Computed values

Q: What does WC give for AlSc2In (Pmmm)?
A: The near-Fermi-level density of states (DOS, window half-width ≈ 0.2 eV) is 0.878 states/eV per atom and the mean carrier speed at the Fermi energy is 2.657 10⁵ m/s.

Task: estimate the WC result for B2 TiRu.
Answer: near-Fermi-level density of states (DOS, window half-width ≈ 0.2 eV) 0.255 states/eV per atom and mean carrier speed at the Fermi energy 7.181 10⁵ m/s

Q: What does PBEsol give for Ti2IrCo5 (Amm2)?
A: The near-Fermi-level density of states (DOS, window half-width ≈ 0.2 eV) is 1.357 states/eV per atom, the arithmetic mean of the Voigt and Reuss shear moduli is 103.5 GPa, the polycrystalline Young's modulus (Hill) is 272.8 GPa, the Poisson's ratio (Voigt–Reuss–Hill average) is 0.318, the aggregate compressional wave velocity VP is 6.103 km s⁻¹ and the transverse acoustic velocity vT in polycrystalline form is 3.155 km s⁻¹.

Q: What does LDA+SOC give for Hf2RuNi (P4/mmm)?
A: The near-Fermi-level density of states (DOS, window half-width ≈ 0.2 eV) is 0.712 states/eV per atom and the mean carrier speed at the Fermi energy is 3.933 10⁵ m/s.

Q: What does GAM give for LuAl (Pm-3m)?
A: The near-Fermi-level density of states (DOS, window half-width ≈ 0.2 eV) is 0.403 states/eV per atom, the mean carrier speed at the Fermi energy is 7.069 10⁵ m/s, the arithmetic mean of the Voigt and Reuss shear moduli is 55.17 GPa, the polycrystalline Young's modulus (Hill) is 136.5 GPa, the c11 is 116.1 GPa and the c12 is 71.80 GPa.

Task: estimate the HSE06 result for Ca2Pd2Cd (Immm).
Answer: near-Fermi-level density of states (DOS, window half-width ≈ 0.2 eV) 0.350 states/eV per atom

Task: estimate the PBEsol result for YZn2Ga2 (I4/mmm) (at 1.5 GPa).
Answer: near-Fermi-level density of states (DOS, window half-width ≈ 0.2 eV) 0.243 states/eV per atom

Task: estimate the r2SCAN result for Ca2HfZrSbP3 (Pm) (+1% biaxial strain in the (001) plane, other dimensions held).
Answer: near-Fermi-level density of states (DOS, window half-width ≈ 0.2 eV) 0.133 states/eV per atom, strain energy per atom 2.509 meV per atom and average in-plane stress (σxx + σyy)/2 (tensile > 0) 1.736 GPa

Task: estimate the HISS result for Ti2Zn (P63/mmc) (remark: doubtful: a missing or small moment may come from starting with too little spin, or none).
Answer: near-Fermi-level density of states (DOS, window half-width ≈ 0.2 eV) 1.130 states/eV per atom

Task: estimate the r2SCAN result for YRuIr (Imma) (-3% biaxial strain in the (001) plane).
Answer: near-Fermi-level density of states (DOS, window half-width ≈ 0.2 eV) 0.886 states/eV per atom, strain energy per atom 22.18 meV per atom and average in-plane stress (σxx + σyy)/2 (tensile > 0) -6.896 GPa

Q: What does optB88-vdW give for L12 TiIr3 (+1% biaxial strain in the (111) plane)?
A: The near-Fermi-level density of states (DOS, window half-width ≈ 0.2 eV) is 0.707 states/eV per atom and the mean carrier speed at the Fermi energy is 4.722 10⁵ m/s.

Q: What does PBEsol give for Ba2PtGa (R3m)?
A: The near-Fermi-level density of states (DOS, window half-width ≈ 0.2 eV) is 1.016 states/eV per atom, the arithmetic mean of the Voigt and Reuss shear moduli is 6.64 GPa, the polycrystalline Young's modulus (Hill) is 17.73 GPa, the c11 is 50.37 GPa, the c12 is 28.66 GPa and the c13 is 6.36 GPa.

Task: estimate the HSEsol result for TiNbMoCu (F-43m) (-0.5% biaxial strain in the (001) plane).
Answer: near-Fermi-level density of states (DOS, window half-width ≈ 0.2 eV) 0.738 states/eV per atom, mean carrier speed at the Fermi energy 4.208 10⁵ m/s, strain energy per atom 0.373 meV per atom and average in-plane stress (σxx + σyy)/2 (tensile > 0) -0.956 GPa

Task: estimate the LDA result for rock-salt ZrN (Fm-3m) (+1.5% biaxial strain in the (111) plane).
Answer: near-Fermi-level density of states (DOS, window half-width ≈ 0.2 eV) 0.321 states/eV per atom, mean carrier speed at the Fermi energy 10.21 10⁵ m/s, direction-averaged Drude plasma frequency 8.820 eV, Drude ħω_p (ab-plane component) 8.794 eV, Drude plasma frequency for light polarized along c 8.874 eV and direction-averaged resistivity scaling figure of merit (ρ0λ) 6.664 10⁻¹⁶ Ω m²
When ZrN (Fm-3m) is measured, the plasma energy is 8.08 eV (film, Drude-Lorentz fit to a published dielectric function), the plasma energy is 7.66 eV (film, 295 K, Drude-Lorentz fit to published optical spectra) and the plasma energy is 7.35 eV (film, 295 K, Drude-Lorentz fit to published optical spectra).

Q: What does PBEsol give for Nb3MoC2N2 (Pmm2)?
A: The near-Fermi-level density of states (DOS, window half-width ≈ 0.2 eV) is 0.461 states/eV per atom, the arithmetic mean of the Voigt and Reuss shear moduli is 144.5 GPa, the polycrystalline Young's modulus (Hill) is 373.6 GPa, the Poisson's ratio (Voigt–Reuss–Hill average) is 0.292, the aggregate compressional wave velocity VP is 7.701 km s⁻¹ and the transverse acoustic velocity vT in polycrystalline form is 4.170 km s⁻¹.

Q: What does LDA give for Ni2CuAl (Pmmm)?
A: The near-Fermi-level density of states (DOS, window half-width ≈ 0.2 eV) is 0.350 states/eV per atom and the mean carrier speed at the Fermi energy is 5.290 10⁵ m/s.

Task: estimate the vdW-DF-C09 result for SrMoF6 (I4/m).
Answer: near-Fermi-level density of states (DOS, window half-width ≈ 0.2 eV) 0.973 states/eV per atom, spin polarization near the Fermi level 100 % and maximum spin magnetic moment on a single atom 1.615 μ_B

Q: What does HSE06 give for CuAg (Pmmn)?
A: The near-Fermi-level density of states (DOS, window half-width ≈ 0.2 eV) is 0.224 states/eV per atom, the mean carrier speed at the Fermi energy is 12.35 10⁵ m/s, the arithmetic mean of the Voigt and Reuss shear moduli is 27.28 GPa, the polycrystalline Young's modulus (Hill) is 75.13 GPa, the Poisson's ratio (Voigt–Reuss–Hill average) is 0.377 and the aggregate compressional wave velocity VP is 3.828 km s⁻¹.

Q: What does r2SCAN give for SrRu2As2 (I4/mmm)?
A: The near-Fermi-level density of states (DOS, window half-width ≈ 0.2 eV) is 0.333 states/eV per atom.

Q: What does LDA give for LaYInZn (F-43m)?
A: The near-Fermi-level density of states (DOS, window half-width ≈ 0.2 eV) is 0.949 states/eV per atom and the mean carrier speed at the Fermi energy is 2.537 10⁵ m/s.

Q: What does PBEsol give for Au4Li (I4/mmm) (on the lattice of Au4Cu)?
A: The near-Fermi-level density of states (DOS, window half-width ≈ 0.2 eV) is 0.314 states/eV per atom, the direction-averaged Drude plasma frequency is 8.132 eV, the Drude ħω_p (ab-plane component) is 8.469 eV, the Drude plasma frequency for light polarized along c is 7.412 eV, the direction-averaged resistivity scaling figure of merit (ρ0λ) is 8.999 10⁻¹⁶ Ω m² and the ρλ perpendicular to the c-axis is 8.254 10⁻¹⁶ Ω m².

Task: estimate the r2SCAN result for ScZrRuAu (P4mm) (on the lattice of ScZrRuRh).
Answer: near-Fermi-level density of states (DOS, window half-width ≈ 0.2 eV) 0.601 states/eV per atom, direction-averaged Drude plasma frequency 5.027 eV, Drude ħω_p (ab-plane component) 4.731 eV, Drude plasma frequency for light polarized along c 5.571 eV, direction-averaged resistivity scaling figure of merit (ρ0λ) 10.82 10⁻¹⁶ Ω m² and ρλ perpendicular to the c-axis 12.09 10⁻¹⁶ Ω m²

Task: estimate the PBEsol result for ordered Nb0.4Ta0.6 (C2/m).
Answer: near-Fermi-level density of states (DOS, window half-width ≈ 0.2 eV) 1.409 states/eV per atom

Q: What does HSE06 give for RhTeS2 (C2/m) (+2.4% biaxial strain in the (001) plane)?
A: The near-Fermi-level density of states (DOS, window half-width ≈ 0.2 eV) is 0.271 states/eV per atom and the mean carrier speed at the Fermi energy is 6.592 10⁵ m/s.